Li4(BH4)(NH2)3 (I213): calculated and measured properties

Volume. Measurements give 8.44 Å³/atom (293 K, diffraction) and 8.44 Å³/atom (293 K, diffraction). Calculations give 8.16 Å³/atom with hybrid DFT (HSE06) and 7.97 Å³/atom with DFT (r2SCAN).